Simulation summary

Hg1 Mg2 Se1 Te3 Zn1 (Amm2); PET-MAD-S 1.6 (machine-learned potential) (remark: without LO-TO splitting); highest optical phonon frequency at Γ: 281 cm⁻¹
Pt₂Si (diplatinum silicide) (I4/mmm); MS-B86bl; cell volume per atom: 15.3 A^3/atom; vs lab value: volume = 15.49 Å³/atom (diffraction)
ZnSiN2 (I-42d), at 5 GPa; PBEsol on HSE06 bands+SOC; 300 K electron mobility averaged over x, y and z: 421.7 cm² V⁻¹ s⁻¹; basal-plane electron mobility at 300 K: 473.7 cm² V⁻¹ s⁻¹; c-axis electron mobility μn (300 K): 317.8 cm² V⁻¹ s⁻¹; 300 K hole mobility μp, avg. over crystal directions: 48.56 cm² V⁻¹ s⁻¹; basal-plane hole mobility at 300 K: 49.82 cm² V⁻¹ s⁻¹; out-of-plane (c-axis) hole mobility at 300 K: 46.03 cm² V⁻¹ s⁻¹
CaIrSn (P4/nmm); AM05; cell volume per atom: 22.6 A^3/atom
Al2 As3 Ga4 Sb3 (P3m1); DFT-PBEsol; G_Hill: 33.97 GPa; VRH Young's modulus: 85.66 GPa; elastic stiffness coefficient c11: 110.7 GPa; elastic stiffness coefficient c12: 39.30 GPa; elastic stiffness coefficient c13: 29.65 GPa; elastic stiffness coefficient c33: 118.9 GPa
Ge7Si3 (Imm2); vdW-DF3-opt2 (remark: doubtful); CBM effective mass: 0.23 m_0
Hf3 In1 Ti1 (Imm2); DFT-r2SCAN; longest In–neighbour distance in the first coordination sphere: 3.292 Å
trigonal barium silicide (P3̄m1); DFT-r2SCAN; cell volume per atom: 25.5 A^3/atom; vs lab value: volume = 25.20 Å³/atom (diffraction)
Al1 Ba1 N3 Si1 (P2₁); optB88-vdW (remark: doubtful: it includes the strain energy of another functional's geometry); E_f: -1.43 eV atom⁻¹
Ag1 Ga2 Y3 (P4/mmm); rev-vdW-DF2 (remark: doubtful: it includes the strain energy of another functional's geometry); E_f: -0.54 eV atom⁻¹
Cd1 In3 Mg2 Sc6 (C2/m), biaxially strained by +1.2% in the (100) plane; DFT-r2SCAN; longest Cd–neighbour distance in the first coordination sphere: 3.368 Å; relative change in the (100) interplanar spacing: -1.013 %
K5AuBr4 (C2/m), on the lattice of K5AuCl4; GW (G0W0@HSE06); computed smallest direct gap: 5.932 eV
IrZnGa (P-62m); DFT-PBEsol; elastic stiffness coefficient c33: 236.5 GPa; elastic stiffness coefficient c44: 50.81 GPa; Hill-averaged Poisson ratio: 0.364; vL (polycrystal): 4.404 km s⁻¹; transverse sound velocity vt of the polycrystalline aggregate: 2.035 km s⁻¹; elastic Debye temperature θD: 280.7 K
B4 Nb3 (Immm), sheared by +1.5% between the [010] and [001] axes; PET-OMat-S (machine-learned potential); lowest optical phonon frequency at Γ (imaginary shown as negative): 189.0 cm⁻¹
GeSi3 (Cmcm); evGW@r2SCAN; computed band gap: 1.13 eV
Ca2HfZrSb4 (P2/m); HSEsol; computed band gap: 0.00 eV
4H-carborundum (P6₃mc), at a pressure of 7.5 GPa; DFT (LDA); cell volume per atom: 9.8 A^3/atom; vs lab value: SiC (R3m) at ambient pressure: volume = 10.33 Å³/atom (diffraction)
TaNi2Cu (Pmmm), on the lattice of TaPt2Cu; MACE-MPA-0 (machine-learned potential); lowest optical phonon frequency at Γ (imaginary shown as negative): 69.90 cm⁻¹
GeS₂ (germanium disulphide) (I4̄2d); DFT-HSE06; cell volume per atom: 24.7 A^3/atom; vs lab value: volume = 22.88 Å³/atom (diffraction)
Cd2 Ge1 Se6 Sn3 (C2/m); rev-vdW-DF2 (remark: doubtful: the cell and its end members may not have kept one structure); ΔH_mix relative to CdSnSe₂ (P4/mmm) and GeSnSe₂ (P4/mmm): 5.289 meV/atom
Ag1 Ru3 Si4 Yb2 (C222); optB88-vdW; density of states within about 0.4 eV of the Fermi energy: 0.502 states/eV per atom
anti-CdI2-type dititanium monoxide (P3̄m1), -2% [11̄00] uniaxial strain; DFT-HSE06; density of states within about 0.2 eV of the Fermi energy: 0.246 states/eV per atom; mean magnitude of the group velocity on the Fermi surface: 5.345 10⁵ m/s; energy relative to the unstrained structure: 4.443 meV/atom; stress along the uniaxial loading direction (positive for tension): -6.269 GPa
B4 In1 Sb5 (Imm2); DFT-r2SCAN; ρ_calc: 6.123 g/cc; average nearest-neighbor distance ⟨dNN⟩: 2.340 Å; lattice parameter a: 3.834 Å; length of lattice vector b: 19.64 Å; c-axis lattice parameter: 5.525 Å; mean first-shell distance ⟨R⟩ for the Sb site: 2.315 Å
CdCo2P2 (I4/mmm), +0.75% biaxial strain in the (100) plane; PBEsol+DMFT; maximum dynamically screened moment of a d shell in the paramagnetic state: 0.197 μB; instantaneous d-shell moment (maximum over sites): 1.362 μB; quasi-particle mass in units of the bare band mass: 1.375
C1 Sn1 Ta2 (R3̄m); DFT-HSE06; computed band gap: 0.00 eV
Co1 Cu1 Ga1 Sc1 (F4̄3m); DFT-r2SCAN (remark: doubtful: a missing or small moment may come from starting with too little spin, or none); density of states within about 0.2 eV of the Fermi energy: 0.726 states/eV per atom; mean magnitude of the group velocity on the Fermi surface: 3.793 10⁵ m/s; isotropically averaged Drude plasma energy: 4.673 eV; direction-averaged ρλ: 9.146 10⁻¹⁶ Ω m²
Cd1 Pd2 Zr1 (Fm3̄m); DFT-r2SCAN; density of states within about 0.2 eV of the Fermi energy: 0.604 states/eV per atom; mean magnitude of the group velocity on the Fermi surface: 5.447 10⁵ m/s; G_Hill: 36.04 GPa; VRH Young's modulus: 99.95 GPa; elastic stiffness coefficient c11: 168.4 GPa; elastic stiffness coefficient c12: 136.4 GPa
Cu2GaSi (P4/mmm); DFT-HSE06; density of states within about 0.2 eV of the Fermi energy: 0.259 states/eV per atom
beta1-trinickel silicide, sheared by +2.25% between the [110] and [001] axes; MACE-MPA-0 (machine-learned potential); energy relative to the unstrained structure: 2.230 meV/atom; τ_shear: 2.947 GPa
ordered Sn₀.₁₂₅Si₀.₈₇₅ (I4̄2m); DFT-r2SCAN; ρ_calc: 3.025 g/cc; average nearest-neighbor distance ⟨dNN⟩: 2.382 Å; lattice parameter a: 5.577 Å; c-axis lattice parameter: 11.13 Å; average of the 4 shortest interatomic distances from the Sn site: 2.560 Å
Ag1 Cu1 Ge1 Hg1 Se3 Te1 (P1); optPBE-vdW; cell volume per atom: 27.5 A^3/atom
Al3 Mo4 Pt1 (Cmm2); DFT (LDA); density of states within about 0.2 eV of the Fermi energy: 0.680 states/eV per atom